DD-PBE0 run on Al2GaP3 (P3m1), at 8 GPa finished: calculated VBM–CBM gap = 2.01 eV
HSE06+D3 run on antimony sulfobromide (C2/m) finished: calculated VBM–CBM gap = 2.20 eV [measured: SbSBr (Pnma): band gap 2.22 eV]
HISS run on Zn4SSe2Te (I-42m) finished: calculated VBM–CBM gap = 2.83 eV
r2SCAN+D3(BJ) run on CSbO3 (R-3m) finished: calculated VBM–CBM gap = 2.11 eV
DD-RSH-CAM run on InCuGeS4 (I-4) finished: calculated VBM–CBM gap = 2.99 eV
HSE06 run on α-lithium iodate, -0.8% biaxial strain in the (0001) plane finished: calculated VBM–CBM gap = 5.00 eV [measured: unstrained LiIO3 (P63): band gap 4.0 eV (room-temperature experimental gap)]
r²SCAN run on Ca2RuNi2 (Immm) finished: calculated VBM–CBM gap = 0.00 eV
r²SCAN run on GaMg2AgO4 (I-42m), +2.25% shear strain between [001] and [100] finished: calculated VBM–CBM gap = 1.37 eV